Computed values

Task: estimate the HSE06 hybrid DFT result for rhombohedral ordered Mg₀.₅Zn₀.₅O (R3m, rhombohedral).
Answer: calculated smallest valence-to-conduction band gap at the same k-point 3.182 eV
In experiments on Mg0.5Zn0.5O (alloy, P63mc), the band gap is 4.5 eV (film).

Task: estimate the r2SCAN meta-GGA result for tetragonal Mg₂CdZnO₄ (P4̄m2, tetragonal) (biaxially strained by +2% in the (001) plane).
Answer: E_strain 2.171 meV/atom and avg. in-plane stress (+ = tension) 1.423 GPa

Task: estimate the HSE06 hybrid DFT result for cubic Ta₃Ir (Pm3̄n, cubic).
Answer: K0 265 GPa

Task: estimate the HSE06 hybrid DFT result for L12 TiNi₃ (Pm3̄m, cubic).
Answer: K0 212 GPa